Sc3As2Te (space group P-3m1) by PBEsol => lowest Γ-point phonon frequency excluding acoustic modes (imaginary reported as negative) 104.7 1/cm
Nb$_{5}$MoSn$_{2}$ (space group P-4m2) by r²SCAN+rVV10 => electronic density of states near the Fermi level (within about 0.2 eV) 1.067 states/eV per atom
Mg$_{2}$NiAl (space group P6$_{3}$/mmc), -1.5% [1-100] uniaxial strain by MS-PBEl => electronic density of states near the Fermi level (within about 0.2 eV) 0.323 states/eV per atom
HfMo$_{2}$Se$_{8}$ (space group P-3m1) by LDA (remark: doubtful: the gap is so narrow that the bands may be inverted) => conduction-band effective mass 0.57 mₑ
ilmenite NiTiO3 (space group R-3), +2% uniaxial strain along [0001], other dimensions held by HSE06 => net spin moment 0.40 Bohr magnetons per atom; vs experiment: unstrained NiTiO3 (R-3): saturation moment per atom = 0.446 μB (in a saturating field, 1.5 K, pulsed-field magnetisation)
ZrNiPdSi$_{2}$ (space group I-4m2) by SevenNet-0 (machine-learned potential) => lowest Γ-point phonon frequency excluding acoustic modes (imaginary reported as negative) 116.9 1/cm
InCrO$_{2}$ (space group C2/m), biaxial ε$_{∥}$ = -1.5%, (010) plane by r2SCAN => maximum first-shell bond length around indium 2.216 Å, perpendicular strain ε$_{⊥}$ along the (010) normal 0.863 %
ordered RhAl$_{0.625}$Ga$_{0.375}$ (space group P1), P1 ordering, 58% unlike pairs by r²SCAN+SOC (remark: doubtful: it includes the strain energy of another functional's geometry) => ΔE$_{f}$ -0.86 eV per atom
NiAs-type BeTe (space group P6$_{3}$/mmc) by r2SCAN => unit-cell edge length a 3.855 Å, c 6.035 Å, density 5.841 g cm⁻³, avg. NN distance r$_{NN}$ 2.689 Å, shortest Te nearest-neighbour distance 2.689 Å, maximum first-shell bond length around tellurium 2.689 Å; vs experiment: BeTe (zincblende, F-43m): density = 5.09 g/cm³ (calculated (X-ray) density)
NbReS$_{3}$Se (space group P3m1) by r²SCAN+rVV10+SOC => net spin moment 0.16 Bohr magnetons per atom
RuTeCl (space group P-1) by optB88-vdW (remark: doubtful: the cells may differ in a second way, such as a distortion that only some of them made, so their differences needn't come from the stated change) => calculated bandgap 0.00 eV
B2 MnNi (space group Pm-3m) by PBEsol => atomic volume 11.8 Å3/atom; vs experiment: volume = 13.23 Å³/atom (diffraction)
Sr$_{2}$CuZn$_{2}$Sb$_{3}$ (space group P6$_{3}$/mmc), pressure: 0.5 GPa by r2SCAN => unit-cell edge length a 4.508 Å, c 24.19 Å, density 5.731 g cm⁻³, avg. NN distance r$_{NN}$ 2.835 Å
CsPbBr$_{3}$ (space group Cmcm), -1% [100] uniaxial strain by revPBE0 => calculated E$_{g}$ (direct) 4.531 eV
AuAgC$_{4}$N$_{4}$ (space group P2/c) by PBEsol => conduction-band effective mass 1.01 mₑ
Ti2WAl2 (space group P4/mbm) by PBEsol (remark: without LO-TO splitting) => top zone-centre optical mode 494 1/cm